Formula; Space group; System; lab value; Theory; Remark; Result
Ca2C3H3IBr3; P-3; -; -; r2SCAN; -; net magnetic moment 0.0 μB/atom
Mg7 Pb1 S8; F-43m; -; -; HSE06; -; volume 24 Å³/atom
Mn2Cr5SbO12; P-3m1; (10-10) surface; -; r2SCAN; -; surface energy 1.7 J/m2
tetradymite-type Bi2TeSe2; -; -; Bi2TeSe2 (alloy, R-3m): band gap 0.25 eV (ARPES at 10-80 K); HSE06; -; computed least direct gap 1.19 eV
Ni12Zn4N3; Im-3m; -; -; r2SCAN; the magnetic order is undecided; "largest atomic moment 0.19 μB; magnetisation 0.08 T; size of the spin polarisation at Fermi level 41 %; lead of parallel spins over the best other order 3 meV per magnetic atom"
Ac1 Bi2 Ni1; P4/nmm; (0 0 1) surface plane; -; RPBE; relaxed again to a volume 8% larger than its try's; "adsorption energy of C by RPBE 3.92 eV; adsorption energy of O by RPBE -1.25 eV; adsorption energy of C less that of O by RPBE 5.17 eV"
Ag1 Cs1 I2; Pcca; -; -; HSE06; -; "computed least direct gap 3.06 eV; computed band gap with spin-orbit coupling 3.02 eV"
Ge1 Si7; P-43m; -; -; HSE06; -; "computed least direct gap 0.94 eV; computed band gap with spin-orbit coupling 0.91 eV"
Co2 Cu1 Ir1 Te6; P-31m; -; -; r2SCAN; -; formation energy -0.2 eV/atom
La1 Na1 O15 Sr3 Ti5; I-42m; (1 0 1) surface plane; -; r2SCAN; -; surface energy 1.3 J/m2
As3 Fr1 Th2; P6_3/mmc; -; -; r²SCAN+rVV10; -; formation energy -1.3 eV/atom
Li1 Na14; P4_2/mnm; (1 0 0) surface plane; -; r2SCAN; -; work function 2.7 eV